1. silver aluminate (AgAlO₂) (No. 194): optB86b-vdW calculated widest gap near the Fermi level 1.577 eV, calculated gap between filled and empty levels 1.577 eV; vs experiment: AgAlO2 (Pna21): band gap = 2.83 eV
2. V₄O₉Br (No. 8), middle pair: HSE06 calculated widest gap near the Fermi level 0.825 eV, calculated gap between filled and empty levels 0.393 eV, net spin moment of the cell 2 μB, largest spin moment on one atom 0.773 μB
3. nickel fluoride (NiF₂) (No. 65): PBEsol+U calculated widest gap near the Fermi level 4.383 eV, calculated gap between filled and empty levels 4.383 eV; vs experiment: NiF2 (P42/mnm): band gap = 9.0 eV
4. cubic magnesium peroxide: HSE06 calculated widest gap near the Fermi level 6.557 eV, calculated gap between filled and empty levels 6.557 eV; vs experiment: MgO2 (Pa-3): optical gap = 4.41 eV (nanostructure, UV-Vis absorption)
5. NaAg2SbBr6 (R3), neutral Ag interstitial, 30-atom cell: DD-RSH-CAM calculated widest gap near the Fermi level 1.704 eV, calculated gap between filled and empty levels 1.306 eV, net spin moment of the cell 1 μB, largest spin moment on one atom 0.282 μB
6. Sc2Se3 (Fddd), Te substituting for Se (site 1 of 2), 1 in 24: HSE06 calculated widest gap near the Fermi level 1.365 eV, calculated gap between filled and empty levels 1.365 eV; vs experiment: undoped Sc2Se3 (Fddd): band gap = 2.13 eV
7. ordered KTa₀.₇₅Nb₀.₂₅O₃ (No. 229), vanadium at the Ta position, 1 in 6: r²SCAN+rVV10 calculated widest gap near the Fermi level 2.450 eV, calculated gap between filled and empty levels 2.450 eV
8. AgCr4AlS8 (F-43m), neutral Cr vacancy, 28-atom cell: HISS (remark: not the ground state; doubtful) calculated widest gap near the Fermi level 0.797 eV, calculated gap between filled and empty levels 0.797 eV, net spin moment of the cell 18 μB, largest spin moment on one atom 2.999 μB